Simulation summary

## cinnabar (HgS) [P3221], -1.6% biaxial strain in the (11-20) plane
PBEsol+D3 results
remark: without LO-TO splitting
ω_max(Γ): 318 cm-1
lab value: unstrained HgS (P3121): highest zone-centre phonon = 342 cm⁻¹ (Raman and infrared spectroscopy)

## CGe₁₃ [No. 119]
DFT-PBEsol results
lowest Γ-point phonon frequency excluding acoustic modes (imaginary reported as negative): 47.83 cm-1
average lattice thermal conductivity at 300 K: 13.81 W/m·K
basal-plane (⊥ c) lattice thermal conductivity at T = 300 K: 15.65 W/m·K
direction-averaged lattice contribution to the thermal conductivity at 300 K with every element isotopically pure: 14.80 W/m·K

## PdIn₂ [No. 140], +0.8% biaxial strain in the (100) plane
MACE-MPA-0 (machine-learned potential) results
V/N: 21 A^3/atom

## W₄Mo [No. 69], +0.8% uniaxial strain along [010]
DFT-HSE06 results
computed energy band gap: 0.0 eV

## Nb₁₀PbSi [No. 12]
SevenNet-0 (machine-learned potential) results
remark: without LO-TO splitting
ω_max(Γ): 247 cm-1

## CdGaAsS [R3m], +2% biaxial strain in the (0001) plane
HSE12 results
computed energy band gap: 1.5 eV

## ZrVSe₂Te₂ [No. 10]
M06-SX results
magnetization M: 0.3 μ_B/atom

## GaB₃N₃P [No. 160]
PET-OMat-S (machine-learned potential) results
second-order elastic constant C44: 127.0 GPa
Poisson's ratio νH in the Hill approximation: 0.273
longitudinal acoustic velocity (polycrystalline average): 9.377 km/s
speed of sound (shear waves, polycrystal): 5.241 km/s
Debye temperature ΘD from the average sound velocity: 842.4 K

## Ca3Sb2S4Te2 [R-3m], -1.5% biaxial strain in the (0001) plane
HSE06+D3(BJ) results
computed energy band gap: 1.6 eV

## In2Ga2AsBi3 [Pmm2]
DFT-r2SCAN results
ρ: 6.814 g/cm³
mean NN distance: 2.717 Å
unit-cell parameter a: 4.493 Å
cell length b: 4.515 Å
c: 12.86 Å
mean distance between the bismuth site and the 4 closest atoms: 2.814 Å

## MnCo5Ni2 [I4/mmm]
MACE-MPA-0 (machine-learned potential) results
lowest Γ-point phonon frequency excluding acoustic modes (imaginary reported as negative): 98.39 cm-1

## tetraphosphorus triselenide [No. 166]
optB86b-vdW results
density of states within about 0.2 eV of the Fermi energy: 0.116 states/eV per atom